Calculated properties

When ordered Cd0.5Zn0.5Se (space group No. 31) is calculated with PET-MAD-S 1.6 (machine-learned potential), the mean lattice thermal conductivity at 300 K is 5.148 W/(m K) and the mean lattice thermal conductivity at 300 K with a single isotope of each element is 5.266 W/(m K).

We ran DFT-r2SCAN on Nb2BSb (space group No. 194) and found that its volume is 16.5 Å³/atom.

We ran PET-OMAD-S (machine-learned potential) on stannite Cu2HgGeTe4 (space group I-42m) and found that its formation energy is -0.07 eV/atom.

We ran DFT-HSE06 on AlV2 (space group No. 139) and found that its density of states within about 0.2 eV of the Fermi level is 0.485 states/eV per atom and its mean Fermi velocity is 5.125 10⁵ m/s.

We ran rev-vdW-DF2 on Cd3PbSe2Te2 (space group No. 8) and found that its hole mass (harmonic mean over directions) is 0.580 m_e.

When wolframite-type MgWO4 (space group P2/c) (+2.25% shear strain between [100] and [010]) is calculated with DFT-r2SCAN, the static dielectric constant is 13.3. When unstrained MgWO4 (P2/c) is measured, the static permittivity is 18 (298 K, component eps11, 5-500 kHz).

We ran DFT (LDA) on V6Pb2BaO18 (space group No. 5) (shear strain of +1.5% between the [001] and [010] directions) and found that its theoretical band gap is 2.66 eV.

When NbMoB2 (space group Pmc21) is calculated with DFT-r2SCAN, the volume is 10.9 Å³/atom.

When Sc3YS6 (space group No. 8) is calculated with PET-OMAD-S+D3(BJ) (machine-learned potential), the shear modulus (Hill average) is 22.64 GPa, the Young's modulus (Hill average) is 58.26 GPa, the highest zone-centre vibration of the computed cell is 355.2 cm⁻¹, the energy of mixing from Sc2S3 and Y2S3 in the P-3m1 structure is 14.23 meV/atom and the Poisson's ratio (Hill average) is 0.286.

When lithium gallium disulfide (LiGaS2) (space group No. 122) is calculated with DFT-r2SCAN, the theoretical band gap is 3.63 eV. In the lab, LiGaS2 (Pna21) shows a band gap of 3.93 eV (300 K, optical absorption).

When PdZr2Hf (space group No. 123) is calculated with DFT (LDA), the volume is 19.2 Å³/atom.

When Be4CdS2Se3 (space group No. 44) (uniaxial strain ε = +1.5% along [010]) is calculated with DFT-HSE06, the theoretical band gap is 3.10 eV.

We ran DFT-HSE06 on ordered Hg0.5Zn0.5Se (space group No. 122) and found that its theoretical band gap is 0.96 eV.

When Ir2HfAl (space group No. 225) is calculated with AM05+SOC, the theoretical band gap is 0.00 eV.

When CdCuZn2 (space group P4/mmm) is calculated with AM05, the density of states within about 0.2 eV of the Fermi level is 0.205 states/eV per atom.

We ran DFT-r2SCAN on MgBaOPo (space group No. 186) (under biaxial strain of +3% in the (0001) plane, other dimensions fixed) and found that its lowest optical phonon at the zone centre (negative if imaginary) is 33.94 cm⁻¹.